DFT results

Crystal & Symmetry & Case & Method & Cell volume per atom [Å3/atom] & expt. \\
\hline
cubic HfPbO₃ & - & - & SevenNet-0 (machine-learned potential) & 14.4 & HfPbO3 (Pbam): volume 13.97 Å³/atom (diffraction) \\
orthorhombic Sn₂NiPdCu₄ & Pmm2 & (001) biaxial strain, ε = -2% & MACE-MPA-0 (machine-learned potential) & 14.2 & - \\
Pr3Fe4Ge4 & I-42m & - & GGA-PBE & 18.7 & - \\
La4AgAuCu2Se8 & P2 & -3% uniaxial strain along [010] & PET-OMat-S (machine-learned potential) & 24.7 & - \\
half-Heusler SnPtTh & - & - & SCAN & 25.6 & - \\
monoclinic AlIn₃P₂As₂ & Cm & (001) biaxial strain, ε = -2% & PET-OMat-S (machine-learned potential) & 25.7 & - \\
rhombohedral Cd₄SSeTe₂ & R3m & - & MACE-MPA-0 (machine-learned potential) & 32.5 & - \\
cubic CsI & Fm3̄m & (001) biaxial strain, ε = +3% & GGA-PBEsol & 58.9 & unstrained CsI (Pm-3m): volume 47.62 Å³/atom (diffraction) \\